First-principles data

1. SiO2 (space group Ima2): GLLB-SC mean electron mass 0.66 m_e; vs lab value: SiO2 (amorphous): electron mass 0.5 m_e (film, tunnelling effective mass, thermally grown thin oxide, Fowler-Nordheim tunnelling)
2. Pb2NiWO6 (space group Fm-3m), +1% uniaxial strain along [001]: r2SCAN meta-GGA net moment 0.20 μB/atom
3. ZnSnSeTe (space group P-6m2): DFT-LDA (remark: doubtful: it relaxed to a cell whose proportions differ from the given one's by over 8%) energy of formation -0.05 eV/atom
4. ZnS (space group P63mc), +2% biaxial strain in the (0001) plane: DFT (PBEsol) mean electron mass 0.16 m_e; vs lab value: unstrained ZnS (F-43m): electron mass 0.2 m_e (infrared cyclotron resonance in pulsed fields)
5. HfZrS3Se (space group P3m1): optB88-vdW lowest optical phonon at the zone centre (negative if imaginary) 25.31 cm⁻¹
6. Lu3ScV4O16 (space group C222): r2SCAN meta-GGA largest spin moment on one atom 0.000 μB
7. Ti4CN3 (space group Pm-3m): DFT (PBEsol) lattice constant a 4.225 Å, density 5.407 g/cm³, mean distance to the nearest neighbour 2.112 Å, shortest distance from C to its first shell of neighbours 2.112 Å, longest distance from C to its first shell of neighbours 2.112 Å
8. LaMnSi2 (space group Cmcm), -3% biaxial strain in the (100) plane, other dimensions held: AM05 net moment 0.43 μB/atom; vs lab value: unstrained LaMnSi2 (Cmcm): saturation moment per atom 0.45 μB (powder, 4.2 K, magnetisation extrapolated to infinite field)
9. CuAsC2O6 (space group R-3): PBE+D3(BJ) (remark: doubtful: it includes the strain energy of another functional's geometry) energy of formation -0.99 eV/atom
10. HfWO4 (space group P4/mmm): DFT (PBEsol) density 11.59 g/cm³, mean distance to the nearest neighbour 2.132 Å, lattice constant a 3.542 Å, lattice constant c 4.869 Å, mean distance from the W site to its 4 nearest neighbours 2.123 Å
11. α-MgH2 (space group P42/mnm): r2SCAN meta-GGA lowest optical phonon at the zone centre (negative if imaginary) 196.8 cm⁻¹, mean electronic relative permittivity 3.631, long-wavelength refractive index (mean over directions) 1.905, birefringence (extraordinary less ordinary index) 0.008; vs lab value: refractive index 1.96 (at 589 nm, greatest principal value)
12. alpha-Sr2VO4: DFT (PBE) net moment 0.12 μB/atom